Crystal; Symmetry; Case; Method; Remark; Result; measured
delafossite AgTaN2; R-3m; +1% biaxial strain in the (11-20) plane, other dimensions held; PBE; -; computed E_gap 0.78 eV; -
α-PbO2-type SnO2; Pbcn; -; PBE; -; energy per atom referenced to the Pa-3 structure -82.61 meV per atom; -
W3MoSi8; C2/m; -; PBEsol; -; "unit cell dimension a 12.40 angstrom; b 3.203 angstrom; lattice constant c 8.458 angstrom; density 9.014 g/cc; mean distance to the closest neighbouring atom 2.596 angstrom; conventional-cell β 106.9 deg"; -
tetragonal NbTaCSi; P4/mmm; -; MACE-MPA-0 (machine-learned potential); -; "elastic stiffness constant C44 67.23 GPa; Poisson's ratio (Voigt–Reuss–Hill average) 0.292; longitudinal sound velocity v_l (polycrystalline) 6.111 km s⁻¹; S-wave velocity of the polycrystalline material 3.314 km s⁻¹; Debye temperature from elastic constants 458.1 K"; -
orthorhombic BaAg2SnS4; I222; -; PBE0@PBE; -; computed E_g (direct) 2.753 eV; -
rhombohedral Li2NbBiO6; R-3; +4.5% biaxial strain in the (0001) plane; SevenNet-0 (machine-learned potential); -; volume 12.2 Å3/atom; -
trigonal ordered Mg0.5Zn0.5O; P3m1; P3m1 order with 33% unlike pairs; PBE; -; "unit cell dimension a 3.297 angstrom; lattice constant c 15.63 angstrom; density 4.120 g/cc; mean distance to the closest neighbouring atom 1.995 angstrom"; -
trigonal CaMg2Bi2; P-3m1; +1% biaxial strain in the (0001) plane; PBE; -; hole conductivity effective mass (directional harmonic mean) 0.087 mₑ; unstrained CaMg2Bi2 (P-3m1): hole mass 0.46 m_e (single crystal, density-of-states mass from room-temperature Seebeck and Hall data)
β-Ga2O3; C2/m; -; SevenNet-l3i5 (machine-learned potential); -; heat of formation -1.85 eV atom⁻¹; formation enthalpy -1089.1 kJ/mol (monoclinic, 298 K)
CuO; R-3m; on the lattice of NiO; SevenNet-l3i5 (machine-learned potential); -; bulk modulus 175 GPa; -
tetragonal NaMgAs; P4/nmm; -1% uniaxial strain along [100]; LDA; -; "elastic strain energy 0.566 meV per atom; uniaxial normal stress (compression negative) -0.818 GPa"; -
rhombohedral KScO2; R-3m; +3% uniaxial strain along [1-100]; PBEsol; -; volume 13.7 Å3/atom; -
monoclinic Mg4HfSiO8; C2/m; -; MACE-MPA-0 (machine-learned potential); -; lowest optical phonon frequency at Γ (imaginary shown as negative) 107.3 cm-1; -
hexagonal FeTaS4; P-6m2; +4.5% biaxial strain in the (0001) plane; rev-vdW-DF2; -; magnetic moment per atom 0.26 μB per atom; -
CdI2-type PdTe2; -; at 6 GPa; MACE-MPA-0 (machine-learned potential); -; volume 23.2 Å3/atom; PdTe2 (P-3m1) at ambient pressure: volume 23.90 Å³/atom (113 K, diffraction)
rhombohedral InBiC3N6; R3c; -; PBEsol; -; volume 15.8 Å3/atom; -
cubic Ni3Si; Pm-3m; on the lattice of Ni3Ge; PBE; -; bulk modulus 156 GPa; -
BiTaSe4; I41/amd; -; PBE; doubtful; hole conductivity effective mass (directional harmonic mean) 3.500 mₑ; -
RuPd2NiSi8; Cm; -; PET-OMat-S (machine-learned potential); -; heat of formation -0.29 eV atom⁻¹; -
monoclinic ordered Hf0.5Ti2.5CN; C2; -; MACE-MPA-0 (machine-learned potential); -; volume 12.1 Å3/atom; -
tetragonal Sr2CaZr3O9; P4/mmm; at 4.5 GPa; PBEsol; -; conduction-band effective mass 0.48 mₑ; -
orthorhombic HfZr2N3; Immm; +1% biaxial strain in the (100) plane; optB88-vdW; -; near-Fermi-level density of states (DOS, window half-width ≈ 0.2 eV) 0.326 states/eV per atom; -
hexagonal TiNi; P-6m2; on the lattice of TiCu; AM05; -; magnetic moment per atom 0.00 μB per atom; -
bcc Fe; -; -; r²SCAN+rVV10; -; volume 11.6 Å3/atom; volume 11.73 Å³/atom (diffraction)